BEEF-vdW run on pyrite-type SnO2 (Pa-3) finished: computed width of the largest electronic gap close to EF = 0.539 eV, computed occupied-unoccupied gap = 0.539 eV; vs expt.: SnO2 (rutile, P42/mnm): band gap 3.8 eV (powder, UV-vis-NIR diffuse reflectance)
r2SCAN+D3(BJ)-ATM run on Cs2OsO2F4 (C2/m), neutral F interstitial, 36-atom cell finished: computed width of the largest electronic gap close to EF = 1.358 eV, computed occupied-unoccupied gap = 0.000 eV
HSE06 run on InCuTe2 (I-42d), In-site Tl (Tl_In), sublattice concentration 1/10 finished: computed width of the largest electronic gap close to EF = 0.885 eV, computed occupied-unoccupied gap = 0.885 eV; vs expt.: undoped InCuTe2 (I-42d): band gap 1.0 eV
TM run on HgZn2Te3 (Cc) finished: computed width of the largest electronic gap close to EF = 0.735 eV, computed occupied-unoccupied gap = 0.735 eV
HISS run on Sc2YLaO6 (Pmn2_1), neutral O vacancy (V_O) (site 4 of 4), supercell size: 40 atoms finished: computed width of the largest electronic gap close to EF = 4.116 eV, computed occupied-unoccupied gap = 2.502 eV
SOGGA run on Fr2HCl (R-3m), neutral Cl vacancy, 28-atom cell (remark: doubtful: the moment doesn't fit the electron count, so bands are partly filled on this k-mesh) finished: computed width of the largest electronic gap close to EF = 1.892 eV, computed occupied-unoccupied gap = 0.000 eV
HSE06 run on ZnTe (P6_422) finished: computed width of the largest electronic gap close to EF = 1.365 eV, computed occupied-unoccupied gap = 1.365 eV; vs expt.: ZnTe (F-43m): band gap 2.39 eV (2 K)
HSE03 run on Cu3Na2Ge4O12 (P-1) (remark: not the ground state; doubtful: this method may have relaxed the cell to another structure than the given one) finished: computed width of the largest electronic gap close to EF = 3.373 eV, computed occupied-unoccupied gap = 3.373 eV
M08-HX run on Mg3BN3 (P63/mmc), F substituting for N (4-fold site), 1 in 18 finished: computed width of the largest electronic gap close to EF = 4.868 eV, computed occupied-unoccupied gap = 4.868 eV
HSE06 run on r-BN (R3m), neutral interstitial B (B_i), supercell size: 50 atoms (remark: doubtful) finished: computed width of the largest electronic gap close to EF = 1.634 eV; vs expt.: undoped BN (3-layer polytype, R3m): optical gap 5.95 eV (8 K, micro-photoluminescence)
HSE06 run on In2GaN3 (C2221), neutral Ga vacancy, 24-atom cell finished: computed width of the largest electronic gap close to EF = 0.726 eV, computed occupied-unoccupied gap = 0.726 eV, net spin magnetisation per cell = 3 μB, maximum local spin moment = 0.707 μB
DD-r2SCANH run on hexagonal InGaO3 (P63/mmc), Pd substituting for In, 1 in 8 (remark: doubtful) finished: computed width of the largest electronic gap close to EF = 3.095 eV; vs expt.: undoped InGaO3 (β-Ga2O3 type, C2/m): band gap 3.3 eV (approximate)
HSE06 run on PbSrTeO6 (P312) finished: computed width of the largest electronic gap close to EF = 3.482 eV, computed occupied-unoccupied gap = 3.482 eV
HSE06 run on ordered Ga0.75Al0.25P0.625Sb0.375 (R3m) finished: computed width of the largest electronic gap close to EF = 0.310 eV, computed occupied-unoccupied gap = 0.310 eV
HSE06 run on ordered Sn0.1Ge0.3Si0.6 (I-4m2), neutral H interstitial defect (H_i), supercell size: 30 atoms finished: computed width of the largest electronic gap close to EF = 0.476 eV, computed occupied-unoccupied gap = 0.000 eV
vdW-DF2 run on MnTl2GeCl6 (R-3), neutral interstitial Cl (Cl_i), supercell size: 30 atoms (remark: not the ground state) finished: computed width of the largest electronic gap close to EF = 0.688 eV, computed occupied-unoccupied gap = 0.000 eV
rVV10 run on Ga4Se3S (C2/m), P substituting for S, 1 in 4 (remark: doubtful: it relaxed to a cell whose proportions differ from the given one's by over 8%) finished: computed width of the largest electronic gap close to EF = 0.214 eV, computed occupied-unoccupied gap = 0.000 eV
AM05 run on In2Si2O7 (C2/m), Nb substituting for Si, 12.5% Nb finished: computed width of the largest electronic gap close to EF = 2.559 eV, computed occupied-unoccupied gap = 0.000 eV
WC run on beta-cristobalite SiO2 (I-42d), Si-site Fe (Fe_Si), sublattice concentration 1/8 (remark: doubtful) finished: computed width of the largest electronic gap close to EF = 2.881 eV; vs expt.: undoped SiO2 (hexagonal, P3121): band gap 8.9 eV (direct)
LDA run on Mg2C (Fm-3m), Ge substituting for Mg, 1 in 32 (remark: doubtful: the moment doesn't fit the electron count, so bands are partly filled on this k-mesh) finished: computed width of the largest electronic gap close to EF = 0.725 eV, computed occupied-unoccupied gap = 0.000 eV
HSE06 run on CuSiO3 (P2_1/m), Cu-site Ni (Ni_Cu), sublattice concentration 1/6 (remark: not the ground state; doubtful: the run may have ended in a false, metastable or unconverged electronic or spin state) finished: computed width of the largest electronic gap close to EF = 3.840 eV, computed occupied-unoccupied gap = 3.840 eV, net spin magnetisation per cell = 5 μB, maximum local spin moment = 0.754 μB; vs expt.: undoped CuSiO3 (dehydrated dioptase, R-3): band gap 3.52 eV (powder, 300 K, UV-VIS reflectance)
r2SCANh run on InLiSe2 (I4_1/amd), Se-site Te (Te_Se), sublattice concentration 1/16 finished: computed width of the largest electronic gap close to EF = 1.008 eV, computed occupied-unoccupied gap = 1.008 eV; vs expt.: undoped InLiSe2 (Pna21): band gap 2.86 eV
DD-RSH-CAM run on TaSr3LiO6 (R-3c), neutral O vacancy (V_O), supercell size: 44 atoms finished: computed width of the largest electronic gap close to EF = 4.190 eV, computed occupied-unoccupied gap = 2.661 eV
HSE06 run on TiSr3O5 (I4/mcm), Sr-site Rb (Rb_Sr) (10-fold site), sublattice concentration 1/12 (remark: doubtful: the cells may be in different spin or electronic states, so their differences needn't come from the stated change) finished: computed width of the largest electronic gap close to EF = 4.099 eV
r2SCAN0 run on MgZn3Se3Te (P3m1), neutral Te-on-Se antisite (next to 1 Mg and 3 Zn), 32-atom cell finished: computed width of the largest electronic gap close to EF = 2.595 eV, computed occupied-unoccupied gap = 2.595 eV
DSH run on brownmillerite-type Al2Ca2O5, Ca-site Bi (Bi_Ca), sublattice concentration 1/8 finished: computed width of the largest electronic gap close to EF = 3.173 eV, computed occupied-unoccupied gap = 2.948 eV, net spin magnetisation per cell = 1 μB, maximum local spin moment = 0.157 μB
HSE06 run on ZnFr2F4 (I4/mmm), F-site Cl (Cl_F) (next to 1 Zn), sublattice concentration 1/20 finished: computed width of the largest electronic gap close to EF = 6.053 eV, computed occupied-unoccupied gap = 6.053 eV
HSE06 run on Al6GaP2As5 (R3m), neutral As vacancy (V_As) (site 1 of 5), supercell size: 42 atoms (remark: doubtful) finished: computed width of the largest electronic gap close to EF = 0.763 eV, net spin magnetisation per cell = 0.500 μB, maximum local spin moment = 0.071 μB
r2SCAN run on In2Sc3Y3N8 (Pm), neutral In vacancy (V_In) (site 2 of 2), supercell size: 32 atoms (remark: doubtful: the moment doesn't fit the electron count, so bands are partly filled on this k-mesh) finished: computed width of the largest electronic gap close to EF = 0.496 eV, computed occupied-unoccupied gap = 0.000 eV
HSE06 run on Ca5SrS6 (C2/m), S-site As (As_S) (site 2 of 2), sublattice concentration 1/24 finished: computed width of the largest electronic gap close to EF = 1.635 eV, computed occupied-unoccupied gap = 1.148 eV, net spin magnetisation per cell = 1 μB, maximum local spin moment = 0.569 μB
r2SCAN0 run on ordered W0.75Mo0.25Se0.75Te1.25 (P3m1), W-site Nb (Nb_W) (next to 6 Se), sublattice concentration 1/9 finished: computed width of the largest electronic gap close to EF = 0.281 eV, computed occupied-unoccupied gap = 0.000 eV
HSE06 run on Fe3NbLi4O12 (P2), Fe-site Mn (Mn_Fe) (site 2 of 3), sublattice concentration 1/6 (remark: not the ground state; doubtful) finished: computed width of the largest electronic gap close to EF = 0.429 eV